Computed values

At the HSEsol level, Ba2SbCl (space group R-3m) shows a calculated energy gap of 1.37 eV.
At the r2SCAN+rVV10 level, InSb3Se6 (space group P21/m) shows an electron effective mass m* of 0.42 mₑ.
At the Boltzmann equation in r2SCAN+rVV10 level, InSbSe (space group Pnma) (temperature: 300) shows a κl,avg (300 K, phonon BTE, r2SCAN) of 3.23 W/m-K, a minimum over directions of the lattice thermal conductivity κl at 300 K from r2SCAN Boltzmann transport of 1.36 W/m-K, a ratio of κL in the most conductive direction to that in the least conductive at 300 K (Boltzmann transport, r²SCAN) of 4.37, a mean relative phonon linewidth at 300 K (BTE, r2SCAN) of 1.27 % and an off-diagonal share of the lattice thermal conductivity at 300 K from r2SCAN Boltzmann transport of 1.74 %.
At the r2SCAN level, InScS3 (space group I41/amd) shows a volumetric mass density of 3.63 g cm⁻³, a signed distance to the hull of all other phases (positive above) of 29 meV per atom and a cohesive energy per atom of 4.51 eV/atom.
At the HSE06 with spin-orbit coupling, on the junction's k-mesh level, InLiGe2O6 (space group C2/c) shows a calculated Eg of the junction material (with SOC) of 4.43 eV.
According to r2SCAN, Fe17Tm2C3 (space group R-3m) has a volumetric mass density of 8.11 g cm⁻³, a signed distance to the hull of all other phases (positive above) of 50 meV per atom and a total DOS at the Fermi energy of 0.52 per eV per atom.
At the r2SCAN level, Al4SiO8 (space group C2/m) (remark: the crystal is unstable) shows a negative of the reaction energy with ice of 1.10 eV per molecule.
According to rev-vdW-DF2, Li2Cs2As (space group I4/mmm) has a net magnetic moment μ of 0.00 μB per atom.
According to HSE06, AlMg2SbN4 (space group Pmn21) has a largest principal value of the lattice thermal conductivity tensor at 300 K (HSE06, phonon BTE) of 63.37 W/m-K.
Experiment gives Ga2O3 (corundum, R-3c) a highest zone-centre phonon of 686.7 cm⁻¹ (film, Raman scattering). According to HSE06, corundum-type Ga2O3 (remark: without LO-TO splitting) has an ω_max(Γ) of 708 cm-1.
At the r2SCAN level, Nd4HgS2 (space group R-3m) (remark: 4f levels left out) shows a calculated energy gap of 0.00 eV.
According to full matrix elements in PBEsol, on HSE06's bands, BeCd3S4 (space group I-42m) has a hole mobility μh (full matrix elements) of 34 cm²/(V s).